formula & symmetry & system & functional & remark & result & measured \\
\hline
HgI (mercurous iodide) & I4/mmm & 2 GPa & r²SCAN+D3(BJ) & - & calculated band gap 1.26 eV & HgI (I4/mmm): band gap = 2.37 eV (at 300 K, by optical absorption, on a single crystal) \\
Mn$_3$Ta$_5$ & P4/mmm & - & DFT-PBEsol & - & electronic density of states near the Fermi level (within about 0.2 eV) 0.367 states/eV per atom & - \\
Cd$_4$BeS$_5$ & I$\bar{4}$ & (001) biaxial strain, ε = +2.25% & DFT-r2SCAN & - & calculated smallest direct gap 1.909 eV & - \\
Al$_4$Pt$_6$CaSr & P6/mmm & - & PET-MAD-S 1.6 (machine-learned potential) & - & c$_{44}$ 73.42 GPa; ν$_{VRH}$ 0.243; aggregate compressional wave velocity V$_P$ 4.664 km/s; shear sound speed (polycrystalline) 2.717 km/s; Debye temperature (elastic) 342.4 K & - \\
Mg4IrPtAl2 & P-6m2 & +1% biaxial strain in the (0001) plane & PET-OMAD-S (machine-learned potential) & - & total energy per atom referenced to zero strain 2.415 meV atom⁻¹; average in-plane stress (tensile positive) 2.188 GPa & - \\
NpNa$_4$O$_5$ & I4/m & - & DFT-HSE06 & - & total magnetic moment per atom 0.10 Bohr magnetons per atom & - \\
VScMg$_2$O$_6$ & R3 & - & DFT-HSE06 & doubtful: it includes the strain energy of another functional's geometry & E$_{form}$ -2.91 eV per atom & - \\
ZnAgPtPd & I4/mmm & - & vdW-DF2 & - & atomic volume 17.3 Å³ per atom & - \\
Rh$_3$V & P6$_3$/mmc & - & BLYP & doubtful: it includes the strain energy of another functional's geometry & E$_{form}$ -0.34 eV per atom & - \\
NiSrSO$_6$ & P312 & (0001) plane strained biaxially by +1%, remaining dimensions unchanged & PET-OMAD-S (machine-learned potential) & - & total energy per atom referenced to zero strain 2.557 meV atom⁻¹; average in-plane stress (tensile positive) 3.535 GPa & - \\
InSiS$_3$ & P$\bar{3}$1m & - & rev-vdW-DF2 & - & E$_{form}$ -0.69 eV per atom & - \\
Ga4N3F3 & Cm & - & DFT-r2SCAN & - & atomic volume 11.1 Å³ per atom & - \\